{"compound": "monoclinic NiPS", "space_group": "C2/c, no. 15", "method": "r2SCAN", "mean atomic volume [Å3/atom]": 16.3, "lab value": "NiPS (P213): volume = 14.16 Å³/atom (diffraction)"}
{"compound": "trigonal Cs2Fe2V2O9", "space_group": "P-3m1, no. 164", "method": "r²SCAN+U", "mean atomic volume [Å3/atom]": 17.3}
{"compound": "chalcopyrite CuGaS2", "space_group": "I-42d", "method": "a Pourbaix diagram (r²SCAN+rVV10, with tabulated energies of ions and oxides)", "highest atomic fraction in aqueous or gaseous species (excluding O and H atoms) at pH 7 over the potential range −0.7 to 0.7 V [%]": 50, "V(O-containing solid products)/V(parent) at maximum ΔG_pbx over −0.7 to 0.7 V, pH 7": 0.6, "worst-case Pourbaix instability (pH = 7, E = −0.7 to 0.7 V) [eV per atom]": 1.83}
{"compound": "trigonal HfSeS", "space_group": "P3m1, no. 156", "method": "r²SCAN+rVV10", "mean atomic volume [Å3/atom]": 23.8}
{"compound": "tetragonal EuGdN2", "space_group": "P4/nmm, no. 129", "method": "r2SCAN", "mean atomic volume [Å3/atom]": 15.7}
{"compound": "tetragonal TiV2H", "space_group": "P4/nmm, no. 129", "method": "r2SCAN", "net magnetization [μB/atom]": 0.00}
{"compound": "ScTiAs2", "space_group": "R-3m", "method": "r2SCAN", "net magnetization [μB/atom]": 0.10}
{"compound": "monoclinic Rb3CuAu2Bi2", "space_group": "C2/m, no. 12", "method": "r²SCAN+rVV10", "net magnetization [μB/atom]": 0.00}
{"compound": "rhombohedral EuOCl", "space_group": "R-3m, no. 166", "method": "r²SCAN+rVV10", "theoretical band-gap energy [eV]": 0.25}
{"compound": "RuOCl2F", "space_group": "P42/mnm", "method": "r²SCAN+rVV10", "theoretical direct band gap [eV]": 0.50}
{"compound": "Ag2BiTeI3", "space_group": "Pm", "method": "r²SCAN+D4", "theoretical band-gap energy [eV]": 1.69}
{"compound": "CdMoO3(SO4)", "space_group": "P21", "method": "r2SCAN", "incompressibility [GPa]": 18}
{"compound": "UPd2Ga3", "space_group": "P6/mmm", "method": "r2SCAN", "enthalpy of formation [eV per atom]": -0.60}
{"compound": "Gd2NiSiI", "space_group": "P63mc", "method": "r²SCAN+rVV10", "mean atomic volume [Å3/atom]": 23.6}
{"compound": "cubic Cs2MgGeF6", "space_group": "Fm-3m, no. 225", "method": "r²SCAN+rVV10", "shear elastic modulus [GPa]": 33, "modulus of elasticity in tension [GPa]": 84}
{"compound": "orthorhombic BaCoS2", "space_group": "Cmcm, no. 63", "system": "transition: Néel", "method": "r²SCAN linear response", "Weiss constant θ from linear-response Jij [K]": -603, "spin-wave bandwidth (linear response) [meV]": 121, "magnon velocity vm calculated by the linear-response method [km/s]": 56.3}